Computed values

Cd2Ni3F12 (#148) was studied in r²SCAN+U, where its mass density equals 4.93 g/cc and its energy relative to competing phases equals 10 meV/atom. K4TeI2 (#91) (compare: mixture) was studied in RPBE against the same mixture, where its energy above the competing-phase mixture (RPBE) equals 44 meV/atom. Within r²SCAN, WFeCo2H (#123) is found to have an E_f of 0.2 eV per atom. Within r²SCAN, Cs3OCl (#63) is found to have a net spin moment of 0.0 μB per atom. Cs5NaSe3 (#38) was studied in r²SCAN+rVV10, where its E_f equals -1.3 eV per atom. Sr2MgP2 (#72) was studied in HSE, where its average volume per atom equals 27 Å^3/atom. PdZnAs (#189) was studied in r²SCAN, where its E_f equals -0.1 eV per atom. Within r²SCAN, Zr2Co3Be (R-3m) is found to have an average volume per atom of 14 Å^3/atom. Within r²SCAN, K2Ge2O5 (P1) is found to have an average volume per atom of 17 Å^3/atom. AgSeS3 (#5) was studied in GGA-PBE, where its E_f equals 0.0 eV per atom. Within r²SCAN, EuI2 (#62) is found to have an average volume per atom of 42 Å^3/atom. Experimentally, it has a volume of 41.82 Å³/atom (293 K, diffraction). Within r²SCAN+rVV10, BaS2O3 (P-1) is found to have a net spin moment of 0.0 μB per atom.